DFT results

Pd2AgSn (space group P4/mmm) by DFT-PBEsol → frequency of the lowest Γ-point optical mode (negative values denote imaginary frequencies) 103.5 cm-1
Na2InNbO4 (space group I-42m) by GAM (remark: doubtful: it relaxed to a cell whose proportions differ from the given one's by over 8%) → calculated direct band gap 2.793 eV
RbNbO₃ (rubidium niobate) (space group R3m) by PET-MAD-S 1.6 (machine-learned potential) → volume per atom 14 Å³/atom [measured: RbNbO3 (P-1): volume 17.27 Å³/atom (diffraction)]
FePt₅ (space group Cmmm) by hybrid DFT (HSE06) (remark: without LO-TO splitting) → highest optical phonon frequency at Γ 203 cm-1
ordered LiCl₀.₅I₀.₅ (space group I4̄2d), (001)-plane biaxial strain: -3% by DFT-PBEsol → E_strain 2.731 meV/atom, average in-plane normal stress (+ tensile, − compressive) -0.605 GPa
ordered Sc₀.₇₅Al₀.₂₅N (space group C2/m) by DFT-PBEsol → volume per atom 10 Å³/atom
LaPdGa2Al4 (space group P4/mmm) by DFT-PBEsol → bulk modulus K 96 GPa
NiRu₃ (space group C2/m) by MACE-MPA-0 (machine-learned potential) (remark: without LO-TO splitting) → highest optical phonon frequency at Γ 171 cm-1